First-principles data

Formula & Symmetry & System & Theory & Remark & Result & expt. \\
\hline
Fe7Nb6 & R-3m, rhombohedral & under 2 GPa & DFT-HSE06 & - & net magnetic moment μ 1.2 μ_B/atom & - \\
Ni3Si2Y & P6/mmm, hexagonal & - & DFT (LDA) & - & lowest zone-centre optic mode frequency (negative when imaginary) 37.51 cm⁻¹ & - \\
CoYZn4 & F-43m, cubic & - & PBE0 & - & computed VBM–CBM gap 0.6 eV & - \\
manganese monoxide & Cm, monoclinic & under 8 GPa & DFT-PBEsol & doubtful: it relaxed to a cell whose proportions differ from the given one's by over 8% & volume 11 Å3/atom & MnO (Fm-3m) at ambient pressure: volume 10.97 Å³/atom (diffraction) \\
rock-salt KBr & Fm-3m & -1.5% uniaxial strain along [111] & evGW0@r²SCAN & - & computed VBM–CBM gap 7.7 eV & unstrained KBr (Fm-3m): band gap 7.6 eV \\
Ta3W13 & Amm2, orthorhombic & under 5 GPa & DFT-r2SCAN & - & computed VBM–CBM gap 0.0 eV & - \\
carbon tetrabromide & C2/c, monoclinic & under 8 GPa & HSE06+D3 & - & computed minimum direct band gap 3.842 eV & - \\
La4Ir3Zn & Pmm2 & +4.5% uniaxial strain along [100] & DFT-PBEsol & - & volume 24 Å3/atom & - \\
Al3As3Ga3PSb2 & Cm, monoclinic & - & optB88-vdW & doubtful & electron effective mass 0.21 m_0 & - \\
Ti2WMoCo8 & P3m1 & at 6 GPa & DFT-PBEsol & - & unit-cell parameter a 4.603 Å; lattice constant c 7.487 Å; density 10.24 g/cc; mean NN distance 2.406 Å; smallest first-neighbour distance of tungsten 2.675 Å; longest W bond length in the first coordination shell 2.810 Å & - \\
Hf3NiSb2Zr3 & P-62m, hexagonal & - & DFT-r2SCAN & - & unit-cell parameter a 7.708 Å; lattice constant c 3.661 Å; density 9.796 g/cc; mean NN distance 2.805 Å & - \\
PbFCl-type BaFI & - & - & PET-OMat-S (machine-learned potential) & - & lowest zone-centre optic mode frequency (negative when imaginary) 57.60 cm⁻¹ & - \\
AIS & R-3m, rhombohedral & - & SCAN & - & volume 20 Å3/atom & volume 19.76 Å³/atom (diffraction) \\
NbSe8Sn2Ti & P3m1, trigonal & - & M06-SX & - & computed VBM–CBM gap 0.0 eV & - \\
AsP2Sb5Ti8 & Fmm2, orthorhombic & - & DFT (LDA) & doubtful: it includes the strain energy of another functional's geometry & formation energy from the elements -0.7 eV/atom & - \\
RhTeZn & F-43m, cubic & keeping the MnRhTe lattice & DFT (LDA) & - & density of electronic states g(E) within roughly 0.2 eV on either side of the Fermi level 0.470 states/eV per atom; Fermi-surface average of v_F 6.241 10⁵ m/s & - \\